Ba3Si6N2O12 (P-3): theory against experiment

### Lattice constant a
| source | value | notes |
|---|---|---|
| experiment | 7.5 Å | - |
| experiment | 7.505 Å | - |
| r2SCAN | 7.519 Å | calculated |
| HSE06 | 7.527 Å | calculated |

### Band gap
| source | value | notes |
|---|---|---|
| experiment | 5.25 eV | optical gap, powder, Tauc plot with exponent 1/2, diffuse reflectance |
| HSE06 | 6.35 eV | calculated |
| r2SCAN+rVV10 | 5.27 eV | calculated |
| PBEsol | 4.65 eV | calculated |
| r2SCAN | 5.33 eV | calculated |
| GW (G0W0 from r2SCAN) | 7.57 eV | calculated |
| GLLB-SC | 8.24 eV | calculated |
| PBE | 4.82 eV | calculated |
| WC | 4.80 eV | calculated |
| r2SCAN0 | 7.46 eV | calculated |
| HSE06@PBE | 6.35 eV | calculated |

### Lattice constant c
| source | value | notes |
|---|---|---|
| experiment | 6.47 Å | - |
| r2SCAN | 6.488 Å | calculated |
| HSE06 | 6.519 Å | calculated |